DFT (r2SCAN) gives Cu4GaP10 (space group R3m) a total magnetic moment per atom of 0.00 μ_B/atom.

r2SCAN+rVV10 predicts that Sc2Mg3Ru (space group P4/mmm, tetragonal) has a total magnetic moment per atom of 0.00 μ_B/atom.

optB86b-vdW predicts that beta-hafnium nitride chloride has a total magnetic moment per atom of 0.00 μ_B/atom.

DFT (r2SCAN) gives HfZrZn2 (space group Fm-3m, cubic) a total magnetic moment per atom of 0.00 μ_B/atom.

DFT (r2SCAN) gives Tb2Co2Al (space group Immm, orthorhombic) (remark: 4f moments left out) a total magnetic moment per atom of 0.00 μ_B/atom.

DFT (r2SCAN) gives ScNbFe4 (space group F-43m) a total magnetic moment per atom of 1.19 μ_B/atom. Experiment gives Sc0.5Nb0.5Fe2 (alloy, P63/mmc) a saturation moment per atom of 0.1433 μB (4 K, magnetometry).

DFT (r2SCAN) predicts that Rb3CuO2 (space group P2_1/c, monoclinic) has a total magnetic moment per atom of 0.00 μ_B/atom.

DFT (r2SCAN) predicts that Ir11Zn6B5 (space group Pmm2) has a total magnetic moment per atom of 0.00 μ_B/atom.

HSEsol gives Ca7Ti8GeTe8O48 (space group P312, trigonal) a total magnetic moment per atom of 0.00 μ_B/atom.

DFT (r2SCAN) gives KMnF4 (potassium tetrafluoromanganate(III)) (space group P2_1/c, monoclinic) (remark: the magnetic order is undecided) a total magnetic moment per atom of 0.67 μ_B/atom.

DFT (r2SCAN) gives Cd15Be8AuO24 (space group P1) a total magnetic moment per atom of 0.00 μ_B/atom.

HSE06+D3 predicts that Bi2Ga4S9 (space group P2_1/m, monoclinic) has a total magnetic moment per atom of 0.00 μ_B/atom.

hybrid DFT (HSE06) gives RbAs3O8 (space group C2/c, monoclinic) a total magnetic moment per atom of 0.00 μ_B/atom.

r2SCAN+U predicts that CaVSi4O11 (space group Pna2_1, orthorhombic) (remark: the magnetic order is undecided) has a total magnetic moment per atom of 0.00 μ_B/atom.

DFT (r2SCAN) gives NiAs-type manganese arsenide a total magnetic moment per atom of 1.83 μ_B/atom. Experiment gives it a saturation moment per atom of 1.65 μB (0 K, absolute saturation).

DFT (r2SCAN) gives ZrTaZn6 (space group P4/mmm, tetragonal) a total magnetic moment per atom of 0.00 μ_B/atom.

DFT (r2SCAN) predicts that LaCu2Si2 (space group I4/mmm, tetragonal) has a total magnetic moment per atom of 0.00 μ_B/atom.

DFT (r2SCAN) gives Ag2Te2O7 (space group Imma) a total magnetic moment per atom of 0.00 μ_B/atom.

DFT (r2SCAN) gives Hf2Fe3Ir (space group P63/mmc) a total magnetic moment per atom of 0.00 μ_B/atom.

DFT (r2SCAN) predicts that GdCoSi (space group P4/nmm, tetragonal) has a total magnetic moment per atom of 0.00 μ_B/atom.

hybrid DFT (HSE06) predicts that BiNiO4 (space group I4_1md, tetragonal) has a total magnetic moment per atom of 0.17 μ_B/atom.

DFT-LDA gives HfZrN2 (space group R-3m, rhombohedral) a total magnetic moment per atom of 0.00 μ_B/atom.

DFT (r2SCAN) gives NaCu7Sb8F48 (space group Fm-3m, cubic) (remark: the magnetic order is undecided) a total magnetic moment per atom of 0.00 μ_B/atom.

r2SCAN+rVV10 gives CuSbSe (space group C2/m) a total magnetic moment per atom of 0.00 μ_B/atom.

DFT (r2SCAN) gives La2IrZn3 (space group Cm, monoclinic) a total magnetic moment per atom of 0.00 μ_B/atom.

DFT (r2SCAN) predicts that Bi16MnSn15O56 (space group P-1, triclinic) (remark: the magnetic order is undecided) has a total magnetic moment per atom of 0.03 μ_B/atom.

DFT (r2SCAN) gives YTaN3 (space group P2_1/c, monoclinic) a total magnetic moment per atom of 0.00 μ_B/atom.

DFT (r2SCAN) gives Lu4Zr3O12 (space group P-1, triclinic) a total magnetic moment per atom of 0.00 μ_B/atom.

DFT (r2SCAN) predicts that CdZn7O8 (space group P3m1) has a total magnetic moment per atom of 0.00 μ_B/atom.

DFT (r2SCAN) gives La3Ni2Zn (space group P2_1/c, monoclinic) a total magnetic moment per atom of 0.00 μ_B/atom.

hybrid DFT (HSE06) predicts that Ba2In2O5 (space group Pbam) has a total magnetic moment per atom of 0.00 μ_B/atom.

DFT (r2SCAN) gives Zr2TcAu (space group Fm-3m) a total magnetic moment per atom of 0.00 μ_B/atom.